Simulation summary

Cs3LuF3Br3 (R3m, #160), at 1 GPa by DFT (PBE) => electron effective mass 0.42 m_e
PtCoAl2 (P4/mmm, #123) by DFT (PBE) => density of states within about 0.2 eV of the Fermi level 0.332 states/eV per atom, mean Fermi velocity 6.674 10⁵ m/s, spin polarisation near the Fermi level 22.70 %, largest spin moment on one atom 0.781 μB
Ta3Mo5 (Pmmm, #47), ε_biax = +3% in the (010) plane, all other strains zero by PET-MAD-S 1.6 (machine-learned potential) => energy relative to the unstrained cell 37.13 meV/atom, mean in-plane stress, positive in tension 11.48 GPa
In2GaAlO6 (P-6m2, #187), at 9 GPa by SevenNet-l3i5 (machine-learned potential) => volume 11.1 Å³/atom
Ag2S (Cmcm, #63), ε_biax = -1.5% in the (001) plane, all other strains zero by DFT (PBEsol) => energy relative to the unstrained cell 5.155 meV/atom, mean in-plane stress, positive in tension -2.650 GPa
SnBiSbS4 (I-4m2, #119), at 2 GPa by DFT (PBE) => lattice constant a 5.609 Å, lattice constant c 11.11 Å, density 5.489 g/cm³, mean distance to the nearest neighbour 2.762 Å, shortest distance from S to its first shell of neighbours 2.705 Å, longest distance from S to its first shell of neighbours 2.850 Å
TiSe2, atomically thin sheet, keeping the HfSe2 lattice by hybrid DFT (HSE06) => ionization potential 5.85 eV
tetragonal perovskite PbTiO3, -0.8% uniaxial deformation along [001] by PET-OMat-S (machine-learned potential) => volume 14.0 Å³/atom [experimental value: unstrained PbTiO3 (P4mm): volume = 12.66 Å³/atom (90 K, diffraction)]
TiP (P63/mmc, #194) by r²SCAN+rVV10 => calculated band gap 0.00 eV
ordered InSe0.75S0.25 (P3m1, #156), +1% isotropic strain within the (0001) plane by MACE-MPA-0+D3(BJ) (machine-learned potential) => volume 29.9 Å³/atom
ordered GaTe0.5S0.5 (R-3m, #166) by PET-OMat-S (machine-learned potential) => volume 22.3 Å³/atom
PtS (P42/mmc), -1.5% biaxial strain in the (100) plane by rev-vdW-DF2 => calculated band gap 0.18 eV [experimental value: unstrained PtS (P42/mmc): band gap = 1.4 eV (powder, diffuse reflectance)]
La2RuAlO6 (R-3), -1.5% uniaxial strain along [0001], other dimensions held by DFT (r2SCAN) => density of states within about 0.2 eV of the Fermi level 0.417 states/eV per atom, spin polarisation near the Fermi level -99.88 %, largest spin moment on one atom 0.737 μB
K2NaAlF6 (Fm-3m, #225), +2% isotropic strain within the (110) plane by PBE+D3 => volume 14.3 Å³/atom [experimental value: unstrained K2NaAlF6 (Fm-3m): volume = 13.36 Å³/atom (diffraction)]
Sr2TiSnO6 (Fm-3m, #225), +1% uniaxial deformation along [110] by DFT (PBE) (remark: doubtful) => hole mass (harmonic mean over directions) 1.116 m_e
TiAgAl (P3m1), on the lattice of TiCuAl by DFT (PBE) => bulk modulus 168 GPa
Fe3Cu3Se4 (Cm, #8) by PET-OMat-S (machine-learned potential) => bulk modulus 54 GPa
Sb2S3, atomically thin sheet, +2.4% equibiaxial in-plane strain by DFT (PBEsol) => calculated smallest direct gap 1.248 eV
Mg2SO (P4/mmm, #123), ε_biax = +1% in the (001) plane, all other strains zero by PET-MAD-S 1.6+D3(BJ) (machine-learned potential) => energy relative to the unstrained cell 2.097 meV/atom, mean in-plane stress, positive in tension 2.423 GPa
Cu2CdGeO4 (I4mm, #107) by DFT (r2SCAN) => density 6.389 g/cm³, mean distance to the nearest neighbour 2.008 Å, lattice constant a 5.463 Å, lattice constant c 6.550 Å, mean distance from the Ge site to its 4 nearest neighbours 2.008 Å
CdCuF3 (P2/m, #10) by DFT (PBE) => lowest optical phonon at the zone centre (negative if imaginary) 54.78 cm⁻¹
Ti (Im-3m), at 2 GPa by AM05 (remark: doubtful: it includes the strain energy of another functional's geometry) => enthalpy relative to the P6/mmm structure 118.3 meV/atom
SnSi3C2Ge2 (P3m1, #156), -1% isotropic strain within the (0001) plane by DFT (LDA) => density of states within about 0.4 eV of the Fermi level 0.144 states/eV per atom, energy relative to the unstrained cell 2.630 meV/atom, mean in-plane stress, positive in tension -2.460 GPa
CuAl2O4 spinel by hybrid DFT (HSE06) => calculated band gap 0.00 eV
Nb2Mo2Ge3Si5 (Amm2, #38) by AM05 => density of states within about 0.4 eV of the Fermi level 0.293 states/eV per atom
SrB6 (Pm-3m, #221) by MACE-MPA-0 (machine-learned potential) => bulk modulus 160 GPa
ordered In0.25Ga0.75Te (P3m1, #156) by DFT (LDA) => formation energy -0.29 eV/atom
BaIn2Te4, atomically thin sheet by DFT (LDA) => ionization potential 5.79 eV
In2Si2O7 (C2/m, #12), keeping the In2Ge2O7 lattice by DFT (PBE) => mean distance to the nearest neighbour 1.769 Å, mean distance from the Si site to its 4 nearest neighbours 1.671 Å
ordered GaTe0.5Se0.5 (P-3m1, #164), -2.4% uniaxial deformation along [0001] by PBE+D3(BJ) => lattice constant a 3.946 Å, lattice constant c 15.87 Å, density 5.370 g/cm³, mean distance to the nearest neighbour 2.511 Å, shortest distance from Se to its first shell of neighbours 2.526 Å, longest distance from Se to its first shell of neighbours 2.526 Å
CoNiGeSi (Pmm2, #25), -3% isotropic strain within the (100) plane by DFT (LDA) (remark: doubtful: the average over energy may be far from the value at the Fermi level itself, and can even change the other way) => density of states within about 0.2 eV of the Fermi level 0.566 states/eV per atom
In2GaAlP4 (P-4m2, #115), +1% isotropic strain within the (001) plane by DFT (LDA) => hole mass (harmonic mean over directions) 0.193 m_e